Computed values

Sc₂Co₃Al (P6₃/mmc) was studied in r2SCAN meta-GGA, where its atomic volume equals 14.6 Å3/atom. SrZnSbAs (Pnma) was studied in r2SCAN meta-GGA, where its atomic volume equals 25.4 Å3/atom. CrB-type ScSi was studied in r2SCAN meta-GGA, where its atomic volume equals 18.1 Å3/atom. Within r2SCAN+D4, SiH₂Br₂ (Cmc2₁) is found to have an atomic volume of 26.1 Å3/atom. Within r2SCAN+rVV10, CsAuAsSe₃ (C2/m) is found to have an atomic volume of 30.7 Å3/atom. Within r2SCAN+U, Ag₅CrCl₈ (Cmmm) is found to have an atomic volume of 23.6 Å3/atom. Within r2SCAN meta-GGA, MoMn4B5 (Cmcm) is found to have an atomic volume of 8.9 Å3/atom. Hg2NBr (P63/mmc) was studied in r2SCAN+rVV10, where its atomic volume equals 26.8 Å3/atom. Th₂Pt₂Sn (Cmmm) was studied in r2SCAN meta-GGA, where its atomic volume equals 24.5 Å3/atom. SrCm2O4 (Cmcm) was studied in r2SCAN meta-GGA, where its atomic volume equals 16.1 Å3/atom. Within r2SCAN meta-GGA, Ta₂Nb₂Pd (Fmmm) is found to have an atomic volume of 17.3 Å3/atom. NaOH·3H₂O (Pc) was studied in r2SCAN meta-GGA, where its atomic volume equals 7.6 Å3/atom. Cu₂HgS₂ (Amm2) was studied in r2SCAN meta-GGA, where its atomic volume equals 19.1 Å3/atom. Within DFT (PBE), MgRh₇H₂ (P4/mmm) is found to have an atomic volume of 12.0 Å3/atom. Tl₂HfI₆ (P2₁/c) was studied in r2SCAN+rVV10, where its atomic volume equals 39.3 Å3/atom. Within r2SCAN meta-GGA, Ta₃Co₄Si₂ (Cm) is found to have an atomic volume of 12.6 Å3/atom. Within r2SCAN meta-GGA, RbNaIrO4 (P2/c) is found to have an atomic volume of 16.3 Å3/atom. Within r2SCAN+rVV10, USbAs (P4/nmm) is found to have an atomic volume of 24.5 Å3/atom. Experimentally, it has a volume of 24.32 Å³/atom (diffraction). Within r2SCAN meta-GGA, Ca₅Ni₉Sn₂B₂ (P6̄m2) is found to have an atomic volume of 15.4 Å3/atom. Na₂CeF₆ (P321) was studied in r2SCAN meta-GGA, where its atomic volume equals 12.5 Å3/atom. Rb2ZnPdF6 (I4/m) was studied in r2SCAN+rVV10, where its atomic volume equals 15.4 Å3/atom. Within r2SCAN meta-GGA, Li₂O₂ (P2₁/c) is found to have an atomic volume of 8.6 Å3/atom. Measurements on Li2O2 (P63/mmc) find a volume of 8.37 Å³/atom (diffraction). PtSeI (P2/m) was studied in r2SCAN+D4, where its atomic volume equals 26.8 Å3/atom. CaOs₂B₂ (Fddd) (NSP calculation) was studied in DFT (PBE), where its atomic volume equals 14.9 Å3/atom. KNi₂AlO₆ (P1) was studied in r2SCAN+rVV10, where its atomic volume equals 12.7 Å3/atom. Within r2SCAN meta-GGA, SrCa₃Sn₂ (Pn3̄m) is found to have an atomic volume of 37.6 Å3/atom. Ti₃Co₂PdSb₃ (Imm2) was studied in r2SCAN meta-GGA, where its atomic volume equals 17.7 Å3/atom. Within r2SCANh, BaCu2O2 (I41/amd) is found to have an atomic volume of 16.4 Å3/atom. As measured, BaCu2O2 (I41/amd) has a volume of 16.48 Å³/atom (diffraction). K₂W₃O₉ (P4/mmm) was studied in r2SCAN meta-GGA, where its atomic volume equals 12.6 Å3/atom. Al₂CrS₄ (I4/m) was studied in r2SCAN+rVV10, where its atomic volume equals 21.1 Å3/atom. NaC₆ (P6/mmm) was studied in r2SCAN+rVV10, where its atomic volume equals 10.4 Å3/atom. ThCo₂Ni₃ (Cmmm) was studied in r2SCAN meta-GGA, where its atomic volume equals 13.9 Å3/atom.